Simulation summary

| crystal | symmetry | case | measured | theory | result |
|---|---|---|---|---|---|
| MgZnO₂ | P6̄m2 | +2% isotropic strain within the (101̄0) plane | MgZnO2 (alloy, P63mc): band gap = 4.5 eV (film) | DD-RSH-CAM | computed smallest direct gap 5.253 eV |
| Cd₂HgSe₃ | P3m1 | - | - | LDA | volume 27.3 Å³ per atom |
| LaAuZn₃ | I4mm | - | - | r2SCAN | density 8.798 g/cm³; mean distance to the nearest neighbour 2.694 Å; lattice constant a 4.260 Å; mean distance from the La site to its 16 nearest neighbours 3.386 Å |
| ZrS₂ | P2₁/c | - | ZrS2 (trigonal, P-3m1): formation enthalpy = -569 kJ/mol | PET-OMAD-S (machine-learned potential) | formation energy -1.57 eV per atom |
| GaAl₂N₃ | Imm2 | - | GaAl2N3 (alloy, P63mc): band gap = 4.87 eV (film, optical transmittance and reflectance) | optB88-vdW | computed band gap 3.17 eV |
| TiSe₂ | I4₁/amd | - | - | HSE06 | density of states within about 0.2 eV of the Fermi level 0.077 states/eV per atom |
| La2AsTe | R3m | - | - | PBEsol | bulk modulus 64 GPa |
| V5Ag | Cmmm | - | - | LDA | density of states within about 0.2 eV of the Fermi level 0.964 states/eV per atom |
| BaZrN2 | I-42d | - | - | MACE-MPA-0+D3(BJ) (machine-learned potential) | volume 19.0 Å³ per atom |
| Ta3NbSe8 | R-3m | - | - | rev-vdW-DF2 | density of states within about 0.4 eV of the Fermi level 0.514 states/eV per atom |
| ZnSbP | P3m1 | - | - | rVV10 | density of states within about 0.2 eV of the Fermi level 0.374 states/eV per atom; mean Fermi velocity 8.108 10⁵ m/s; shear modulus (Hill average) 11.62 GPa; Young's modulus (Hill average) 32.30 GPa; elastic constant C11 86.82 GPa; elastic constant C12 24.81 GPa |
| Cd₂HgS₂Se | P1 | - | - | PET-OMat-S+D3(BJ) (machine-learned potential) | bulk modulus 39 GPa |